Simulation summary

| Compound | Symmetry | experiment | Functional | Remark | Result |
|---|---|---|---|---|---|
| monoclinic Mn3CN | C2/m | - | r2SCAN | - | largest atomic moment 3.18 μB; magnetisation 0.00 T; size of the spin polarisation at Fermi level 0.0 %; lead of parallel spins over the best other order -171 meV per magnetic atom |
| Rb2KMnO4 | Imm2 | - | r²SCAN+U | the magnetic order is undecided | largest atomic moment 1.55 μB; magnetisation 0.14 T; lead of parallel spins over the best other order 0.0 meV per magnetic atom |
| MnRhTe | F-43m | - | r²SCAN+rVV10 | - | largest atomic moment 4.03 μB; magnetisation 0.84 T; size of the spin polarisation at Fermi level 66 % |
| tetragonal Mn2CuGa intermetallic | P4/mmm | - | r2SCAN | the magnetic order is undecided | largest atomic moment 3.72 μB; size of the spin polarisation at Fermi level 0.0 % |
| cubic Cu4VPCl6 | F-43m | - | r²SCAN+U | - | largest atomic moment 2.48 μB; magnetisation 0.00 T; size of the spin polarisation at Fermi level 0.0 %; lead of parallel spins over the best other order -19 meV per magnetic atom |
| W2CoIr4Ga | P4/mmm | - | r2SCAN | - | largest atomic moment 2.17 μB; magnetisation 0.00 T; size of the spin polarisation at Fermi level 0.0 %; lead of parallel spins over the best other order -14 meV per magnetic atom |
| LiEuSb | P63/mmc | - | r2SCAN | - | largest atomic moment 6.92 μB; magnetisation 1.03 T; size of the spin polarisation at Fermi level 100 %; lead of parallel spins over the best other order 10 meV per magnetic atom |
| orthorhombic CuZnGeO4 | Pccm | - | r2SCAN | - | largest atomic moment 0.66 μB; magnetisation 0.00 T; lead of parallel spins over the best other order -18 meV per magnetic atom |
| hexagonal rubidium nickel palladium fluoride Rb2NiPdF6 | P63/mmc | - | r²SCAN+U | - | largest atomic moment 1.71 μB; magnetisation 0.00 T; lead of parallel spins over the best other order -278 meV per magnetic atom |
| rhombohedral nickel platinum oxide NiPtO3 | R-3 | - | r2SCAN | - | largest atomic moment 1.59 μB; magnetisation 0.00 T; lead of parallel spins over the best other order -6 meV per magnetic atom |
| hexagonal USeS | P-62m | USeS (Pnma): saturation moment per atom 0.5 μB (magnetisation) | r2SCAN | - | largest atomic moment 1.94 μB; magnetisation 0.00 T; size of the spin polarisation at Fermi level 0.0 %; lead of parallel spins over the best other order -36 meV per magnetic atom |
| monoclinic lithium nickel oxide LiNiO2 | P21/c | - | r²SCAN+U | - | largest atomic moment 0.99 μB; magnetisation 0.00 T; lead of parallel spins over the best other order -3 meV per magnetic atom |